First-principles data

[rSCAN] Al3As2Sb in #156: electron band mass = 0.33 m_e
[GGA-PBEsol] TaGa3 in #139: cell volume per atom = 15.6 Å³/atom [experimental value: volume 16.05 Å³/atom (diffraction)]
[GGA-PBE] CoRhNiAl3 in #156, on the lattice of IrRhNiAl3: magnetic moment = 0.13 μB/atom
[GGA-PBEsol] CdGa2S4 in #227, on the lattice of CdIn2S4: frequency of the lowest Γ-point optical mode (negative values denote imaginary frequencies) = 62.01 cm-1, n_e − n_o = 0.000
[PW91] GeMo3C3Sn in P3m1, at 20 GPa: calculated bandgap = 0.00 eV
[GGA-PBE] TiHf2NbO8 in #12: magnetic moment = 0.08 μB/atom
[LDA] Cs2PbSnI6 in #83: lattice constant a = 8.397 Å, lattice constant c = 6.253 Å, volumetric mass density = 5.097 g cm⁻³, mean nearest-neighbor separation = 3.221 Å, minimum first-shell distance around I = 3.054 Å, distance from iodine to the furthest atom in its first coordination sphere = 3.126 Å
[SCAN] ordered Sc0.6Al0.4N in #166: electron band mass = 0.36 m_e